DFT results

CuHg3S4 (Pmm2, #25), -1% (010) biaxial strain by GGA-PBEsol => mean density of states in a window of roughly ±0.2 eV centred on EF 0.388 states/eV per atom, ΔE vs. the undeformed cell 1.409 meV atom⁻¹, mean in-plane stress σ∥ (positive = tensile) -0.907 GPa
Li2VInO4 (P2/m, #10) by GGA-PBE => cell volume per atom 10.3 Å3/atom
Hg3ZnS2Se2 (P3m1, #156) by MACE-MPA-0 (machine-learned potential) => bulk elastic modulus 44 GPa
bcc Ta, under 5 GPa pressure by GGA-PBE => a-axis lattice constant 3.292 Å, density 16.85 g/cc, avg. NN distance rNN 2.851 Å, smallest first-neighbour distance of tantalum 2.851 Å, distance from Ta to its farthest first-shell neighbor 2.851 Å, relative change in volume ΔV/V0 -2.424 % [measured: Ta (Im-3m) at ambient pressure: density 16.6 g/cm³ (bulk); Ta (bcc, Im-3m) at ambient pressure: a = 3.3 Å (bulk)]
cubic PbZrO3 (Pm-3m, #221) by GGA-PBE (remark: doubtful: it includes the strain energy of another functional's geometry) => relative energy E_rel (reference: I4/m structure) 14.95 meV atom⁻¹
SnSi2CGe2 (Cm) by r²SCAN => a-axis lattice constant 12.56 Å, lattice constant b 3.682 Å, c-axis lattice parameter 5.381 Å, density 4.875 g/cc, avg. NN distance rNN 2.139 Å, lattice angle β of the conventional cell 114.6 deg
Gd4NiGa12 (Im-3m) by PBE+U => net magnetization 0.00 μB per atom
ScGaAlN3 (Imm2, #44) by DFT-LDA => me* 0.47 mₑ
Si5Ge2Sn3 (R3m, #160) by GGA-PBEsol => ΔEf 0.13 eV per atom
ZrMo3N4 (P-3m1, #164), under 12 GPa pressure by r²SCAN => calculated electronic band gap 0.00 eV
Al3PSb2 (I-4m2, #119) by GGA-PBE => calculated electronic band gap 0.82 eV
Si3Ge2C3 (Cmm2), +1.5% biaxial strain in the (001) plane by HSE => calculated smallest direct gap 0.490 eV
alpha-Ga2O3 (R-3c) by PET-OMAD-S (machine-learned potential) (remark: without LO-TO splitting) => highest Γ-point phonon frequency 665 cm^-1 [measured: Ga2O3 (corundum, R-3c): highest zone-centre phonon 686.7 cm⁻¹ (film, Raman scattering)]
L12 PdAu3, ε_[001] = +3%, uniaxial by TPSS => mean density of states in a window of roughly ±0.2 eV centred on EF 0.321 states/eV per atom
CsSb (P63/mmc, #194) by DFT-LDA => cell volume per atom 65.7 Å3/atom [measured: CsSb (P212121): volume 46.16 Å³/atom (diffraction)]
SnGe3Se2Te2 (Pm, #6) by DFT-LDA => cell volume per atom 25.1 Å3/atom
ZrSi5N8 (Pm, #6) by GFN1-xTB (tight binding) (remark: doubtful) => me* 4.71 mₑ
SnSi3C2Ge2 (Cmm2, #35) by PET-OMat-S (machine-learned potential) (remark: without LO-TO splitting) => highest Γ-point phonon frequency 712 cm^-1
RuGe2 (Fm-3m, #225) by PET-OMat-S (machine-learned potential) => polycrystalline longitudinal sound velocity 4.399 km/s, vt (polycrystal) 1.646 km/s, θD from elastic constants 214.3 K
V3Sb2Se3 (P-62m, #189), ε_[0001] = +1.2%, uniaxial by GGA-PBEsol => net magnetization 0.45 μB per atom
MgZn2O3 (Imm2, #44), +0.8% (001) biaxial strain by PET-OMAD-S (machine-learned potential) => cell volume per atom 11.9 Å3/atom
rock salt CsCl by GGA-PBEsol => density 3.405 g/cc, avg. NN distance rNN 3.450 Å, a-axis lattice constant 6.899 Å, mean Cs-site bond distance (CN = 6) 3.450 Å [measured: density 3.23 g/cm³ (halite type, high-temperature phase), a = 7.11 Å (β (B1, rock-salt), high-temperature phase, above 730 K)]
Pb2Mn2PAs (P4mm, #99), at the lattice parameters of Na2Mn2PAs by GGA-PBE => net magnetization 0.00 μB per atom
Fe3Cu3Sb2 (P-4m2) by MACE-MPA-0 (machine-learned potential) (remark: without LO-TO splitting) => highest Γ-point phonon frequency 190 cm^-1